DFT results

r2SCAN+rVV10 predicts that rhombohedral InGeSe3 [R-3] has a magnetic moment per atom of 0.00 μB per atom. r2SCAN predicts that ThONH [P21/m] has a mass per unit volume of 8.57 g/cm³, an energy relative to competing phases of 54 meV per atom and a crystal binding energy relative to isolated atoms of 6.16 eV per atom. r2SCAN gives cubic Ti2Ni [Fd-3m] a bulk elastic modulus of 151 GPa. r2SCAN gives a (100) slab of orthorhombic NaGaSiO4 [Pna21] an E_surf of 1.27 J/m². r2SCAN gives trigonal V2Ru3Si [P-3m1] a mean atomic volume of 13.0 Å³/atom. r2SCAN gives the (100) surface of MnFe4Ga [P-1] a work function of 4.60 eV. r2SCAN gives Y16InRu15O48 [P-1] a formation energy of -2.46 eV per atom. HSE06 predicts that kosmochlor (NaCrSi2O6) (remark: the magnetic order is undecided) has a max. atomic moment of 2.43 μ_B, a magnetization of 0.33 T and a min(E_non-FM) − EFM of 0.0 meV per magnetic atom. Experimentally, it has an ordered moment of 2.3 μB (for Cr). r2SCAN+U gives rhombohedral FeCrO3 [R-3] a bulk elastic modulus of 222 GPa. HSE06 predicts that orthorhombic ordered Hg0.25Zn0.75Te [Pmn21] has a calculated smallest direct gap of 1.65 eV. r2SCAN predicts that a (0001) slab of rhombohedral YSb3Te6 [R3m] has an E_surf of 0.06 J/m². r2SCAN gives hexagonal LiAuGa [P63/mmc] a mass per unit volume of 9.42 g/cm³, an energy relative to competing phases of -42 meV per atom, a crystal binding energy relative to isolated atoms of 3.11 eV per atom and a density of states at the Fermi energy of 0.27 per eV per atom. r2SCAN gives Sm(CO3)(OH) [P212121] (remark: 4f moments left out) a magnetic moment per atom of 0.00 μB per atom. r2SCAN predicts that BaRh12Si6 [R-3m] has a mass per unit volume of 8.74 g/cm³, an energy relative to competing phases of -25 meV per atom, a crystal binding energy relative to isolated atoms of 5.77 eV per atom and a density of states at the Fermi energy of 0.51 per eV per atom. PBEsol predicts that B11 TiAu [P4/nmm] has a magnetic moment per atom of 0.00 μB per atom. r2SCAN gives a (130) slab of orthorhombic CaNiIn2 [Cmcm] (no spin) a work function of 3.67 eV.